{"formula": "Ti4BC", "sg": "Imma", "case": "pressurized to 4 GPa", "xc": "GGA-PBEsol", "cell volume per atom [Å³ per atom]": 13.2}
{"formula": "Ca4As2HBr", "sg": "R-3m", "xc": "GGA-PBEsol", "cell volume per atom [Å³ per atom]": 24.5}
{"formula": "Ti5Pt", "sg": "Cmmm", "case": "+1% uniaxial strain along [010]", "xc": "GGA-PBEsol", "cell volume per atom [Å³ per atom]": 15.9}
{"formula": "Ti2Se", "sg": "P63/mmc", "measured": "Ti2Se (Pnnm): volume = 16.46 Å³/atom (diffraction)", "xc": "r2SCAN+SOC", "cell volume per atom [Å³ per atom]": 17.5}
{"formula": "andalusite (Al2SiO5)", "case": "pressurized to 8 GPa", "measured": "Al2SiO5 (Pnnm) at ambient pressure: volume = 10.70 Å³/atom (298 K, diffraction)", "xc": "PET-OMat-S (machine-learned potential)", "cell volume per atom [Å³ per atom]": 10.5}
{"formula": "HfTi2Cr2N5", "sg": "R3m", "xc": "r²SCAN", "cell volume per atom [Å³ per atom]": 9.7}
{"formula": "Sc3Ru4Zn", "sg": "R-3m", "xc": "PET-OMat-S (machine-learned potential)", "cell volume per atom [Å³ per atom]": 15.8}
{"formula": "Li4CoSn2S7", "sg": "C2", "xc": "r²SCAN", "cell volume per atom [Å³ per atom]": 21.5}
{"formula": "RuBi4Br2", "sg": "I4/m", "case": "+3% biaxial strain in the (110) plane", "xc": "rev-vdW-DF2", "remark": "doubtful: the cells may differ in a second way, such as a distortion that only some of them made, so their differences needn't come from the stated change", "cell volume per atom [Å³ per atom]": 32.4}
{"formula": "Ba4Co2AuZn", "sg": "P-6m2", "xc": "r²SCAN", "cell volume per atom [Å³ per atom]": 37.4}
{"formula": "Ba2SrSn3O9", "sg": "Cmmm", "xc": "GGA-PBEsol", "cell volume per atom [Å³ per atom]": 13.8}
{"formula": "indium(III) nitride", "sg": "P-6m2", "measured": "InN (P63mc): volume = 15.39 Å³/atom (diffraction)", "xc": "MS2", "cell volume per atom [Å³ per atom]": 13.0}
{"formula": "AuSn2Sb3", "sg": "Cc", "xc": "PET-OMat-S (machine-learned potential)", "cell volume per atom [Å³ per atom]": 35.2}
{"formula": "MgCd3SSe3", "sg": "P3m1", "case": "-4.5% biaxial strain in the (0001) plane", "xc": "HSE", "cell volume per atom [Å³ per atom]": 26.0}
{"formula": "rhombohedral cadmium metastannate", "case": "+2% uniaxial deformation along [11-20]", "xc": "GGA-PBEsol", "cell volume per atom [Å³ per atom]": 13.0}
{"formula": "dizirconium silicide", "sg": "I4/mcm", "measured": "volume = 19.39 Å³/atom (diffraction)", "xc": "r2SCAN+D3(BJ)", "cell volume per atom [Å³ per atom]": 19.1}
{"formula": "InYSe2", "sg": "C2/c", "xc": "GGA-PBEsol", "remark": "doubtful: it relaxed to a cell whose proportions differ from the given one's by over 8%", "cell volume per atom [Å³ per atom]": 24.5}
{"formula": "Na3VTe4", "sg": "R3m", "case": "pressurized to 6 GPa", "xc": "LDA", "cell volume per atom [Å³ per atom]": 23.6}
{"formula": "M'-YTaO4", "sg": "P2/c", "measured": "volume = 12.25 Å³/atom (diffraction)", "xc": "SevenNet-l3i5 (machine-learned potential)", "cell volume per atom [Å³ per atom]": 12.7}
{"formula": "Sc4PAsBi2", "sg": "P2/m", "xc": "MACE-MPA-0 (machine-learned potential)", "cell volume per atom [Å³ per atom]": 23.1}
{"formula": "Sr2RuPt3Si4", "sg": "P-4m2", "xc": "HSE", "cell volume per atom [Å³ per atom]": 17.9}
{"formula": "CuPdAu2In", "sg": "P3m1", "xc": "PET-OMat-S (machine-learned potential)", "cell volume per atom [Å³ per atom]": 18.6}
{"formula": "SnBi2ZrO6", "sg": "R3", "xc": "HSE", "cell volume per atom [Å³ per atom]": 15.4}
{"formula": "antipolar orthorhombic zirconium oxide", "case": "+0.8% biaxial strain parallel to (001)", "measured": "unstrained ZrO2 (P21/c): volume = 11.88 Å³/atom (diffraction)", "xc": "GGA-PBEsol", "cell volume per atom [Å³ per atom]": 11.3}
{"formula": "Ni2CuAl5", "sg": "Imm2", "xc": "r2SCAN+rVV10", "cell volume per atom [Å³ per atom]": 13.0}
{"formula": "MgPd5Cu2", "sg": "I4/mmm", "xc": "PET-MAD-S 1.6 (machine-learned potential)", "cell volume per atom [Å³ per atom]": 14.2}
{"formula": "Hf4Ag3AuCu16", "sg": "P-43m", "case": "pressurized to 3 GPa", "xc": "r²SCAN", "cell volume per atom [Å³ per atom]": 13.4}
{"formula": "Ti2Pd5Cu", "sg": "I4/mmm", "xc": "r²SCAN", "cell volume per atom [Å³ per atom]": 14.6}
{"formula": "Pb3SSeTe", "sg": "P3m1", "xc": "WC", "cell volume per atom [Å³ per atom]": 29.6}
{"formula": "ScFeC2", "sg": "Amm2", "case": "+1.6% biaxial strain parallel to (001)", "xc": "LDA", "cell volume per atom [Å³ per atom]": 10.1}
{"formula": "K2SnAs2", "sg": "Ibam", "case": "+0.8% uniaxial deformation along [010]", "xc": "r²SCAN", "cell volume per atom [Å³ per atom]": 34.1}
{"formula": "PbGeSi4N8", "sg": "Pm", "xc": "GFN1-xTB (tight binding)", "cell volume per atom [Å³ per atom]": 12.6}